Calculated properties

Fr$_{6}$Te$_{2}$SeS (space group #143) by r2SCAN → static dielectric constant κ 7.9
Fe3InSn2 (space group P6/mmm) by r2SCAN (remark: not the ground state; doubtful) → lowest zone-centre optic mode frequency (negative when imaginary) 78.98 1/cm
Ir-Pd-Zn compound Ir$_{2}$PdZn$_{3}$ (space group #65) by MS0 → D(E) averaged from about 0.2 eV below to about 0.2 eV above E$_{F}$ 0.460 states/eV per atom
Ga$_{4}$N$_{3}$As (space group #156), +1.5% (10$\bar{1}$0) biaxial strain by r2SCAN → dimensionless electron–phonon coupling λ$_{el}$-ph 0.247, electronic mean free path at T = 300 K 22.30 nm
GaInSTe (space group #164) by rVV10 → C$_{44}$ 10.07 GPa, Poisson's ratio (Voigt–Reuss–Hill average) 0.295
rubidium bismuth selenide (RbBiSe$_{2}$) (space group #166), same cell size and shape as RbBiS$_{2}$ by vdW-DF2 → theoretical band gap 1.20 eV
calcium tantalum oxide (Ca$_{3}$Ta$_{2}$O$_{8}$) (space group #12), same cell size and shape as Ca$_{3}$V$_{2}$O$_{8}$ by HISS+SOC → theoretical band gap 6.63 eV
Ta-Cu-Al compound TaCuAl (space group #189) by HSE06 → D(E) averaged from about 0.2 eV below to about 0.2 eV above E$_{F}$ 0.353 states/eV per atom
Zr-Au-In compound Zr$_{4}$Au$_{3}$In (space group #123) by r2SCAN → average volume per atom 20.0 Å³ per atom
silver vanadium telluride (Ag$_{3}$VTe$_{4}$) (space group #215) by r2SCAN → ρ$_{calc}$ 5.604 g/cc, mean NN distance 2.654 Å, a 6.401 Å, average distance between Ag and its 4 nearest neighbours 2.723 Å
SrGeNb2O8 (space group C2/m) by CHGNet 0.3.0 (machine-learned potential) → incompressibility 46 GPa
In2C3N6 (space group C2/m) by GW (G₀W₀@r2SCAN) → theoretical smallest direct gap 3.280 eV
Mn-Ni-Ga compound MnNi$_{2}$Ga (space group #225) by r2SCAN+rVV10 → D(E) averaged from about 0.2 eV below to about 0.2 eV above E$_{F}$ 0.700 states/eV per atom, average electron speed at the Fermi level 4.128 10⁵ m/s, spin polarization P close to the Fermi level -50.54 %, largest atomic spin magnetic moment 3.733 Bohr magnetons [lab value: ordered moment 3.84 μB (L2_1 austenite, for Mn, neutron diffraction)]
BaSiP2O8 (space group C2/m), -3% uniaxial strain along [010], other dimensions held by r2SCAN → theoretical smallest direct gap 6.323 eV
lanthanum platinum silicide (LaPtSi$_{3}$) (space group #107) by PBEsol → average volume per atom 18.0 Å³ per atom
Co-Au-In compound Co$_{2}$AuIn (space group #123) by PBEsol → ρ$_{calc}$ 12.62 g/cc, mean NN distance 2.674 Å, a 3.976 Å, lattice parameter c 3.576 Å, ⟨d$_{NN}$⟩ (Co site, 12-fold coordination) 2.720 Å
PbSrBr$_{3}$Cl (space group #25) by r2SCAN → electron band mass 0.45 m_0
lithium hafnium selenide (LiHfSe$_{2}$) (space group #164) by HSE06 → theoretical band gap 0.00 eV
LiRuBr4 (space group I-4) by HSE06 → ρ$_{calc}$ 3.442 g/cc, mean NN distance 2.417 Å, a 5.867 Å, lattice parameter c 11.99 Å, ⟨d$_{NN}$⟩ (Ru site, 4-fold coordination) 2.389 Å
ZrTa2Ga4 (space group I4/mmm) by PBEsol → average volume per atom 16.7 Å³ per atom
RuIrGa2 (space group P4/mmm) by PBEsol → ρ(300 K) 5.8 μΩ-cm
YSeO3F (space group P21/m), +1.5% uniaxial strain along [100] by r2SCAN+D3(BJ)-ATM → static dielectric constant κ 7.5
scandium zirconium phosphide (ScZrP$_{2}$) (space group #166) by LAK → D(E) averaged from about 0.2 eV below to about 0.2 eV above E$_{F}$ 0.371 states/eV per atom, average electron speed at the Fermi level 6.512 10⁵ m/s
HfZrGe2O8 (space group I-4m2), -3% biaxial strain in the (100) plane by r2SCAN → lowest zone-centre optic mode frequency (negative when imaginary) 45.51 1/cm, ε$_{∞}$ (isotropic average) 4.024, long-wavelength index of refraction (isotropic average) 2.006
MgZnO2 (space group P-4m2) by PBEsol → theoretical smallest direct gap 1.666 eV [lab value: MgZnO2 (alloy, P63mc): band gap 4.5 eV (film)]
WRu3Co2 (space group P-6m2) by rMS-RPBEl → total magnetic moment per atom 0.48 μB/atom
Ca-Ag compound Ca$_{4}$Ag (space group #87) by PBEsol → incompressibility 23 GPa
YTaO4 (space group I41/amd) by PET-MAD-S 1.6+D3(BJ) (machine-learned potential) → lowest zone-centre optic mode frequency (negative when imaginary) 69.41 1/cm, lattice thermal conductivity at 300 K, averaged over x, y and z 3.762 W/m·K, κ$_{lat}$ ⊥ c at 300 K 3.358 W/m·K, κ$_{ph}$ ∥ c at 300 K 4.570 W/m·K, isotopically pure lattice thermal conductivity κ$_{pure}$ at 300 K, averaged over x, y and z 3.764 W/m·K
Cs2TiF4Cl2 (space group C2/m), +1.6% biaxial strain in the (001) plane, other dimensions held by PBEsol (remark: without LO-TO splitting) → highest optical phonon frequency at Γ 583 1/cm
hafnium titanium carbide (Hf$_{2}$TiC$_{2}$) (space group #166) by optB88-vdW → average volume per atom 14.0 Å³ per atom
Ag3Tl3Te4Se2 (space group C2/m) by PBEsol → polycrystalline P-wave velocity 3.038 km/s, isotropic aggregate V$_{S}$ 1.493 km/s, Debye temperature (elastic) 169.3 K
Zr-Ir-Zn compound ZrIr$_{2}$Zn (space group #123) by vdW-DF2 → E$_{form}$ -0.76 eV per atom